According to DFT-r2SCAN, Zn3P2 (Ia-3) has an atomic volume of 18.2 Å3/atom. When Zn3P2 (P42/nmc) is measured, the volume is 18.59 Å³/atom (diffraction). At the SevenNet-l3i5+D3(BJ) (machine-learned potential) level, AgLiTaNbO6 (R3) shows a C44 of 10.19 GPa, a Voigt-Reuss-Hill Poisson ratio ν_VRH of 0.372, an isotropic aggregate V_P of 4.227 km s⁻¹, a transverse acoustic velocity v_T in polycrystalline form of 1.911 km s⁻¹ and an elastic-constant Debye temperature T_D of 277.9 K.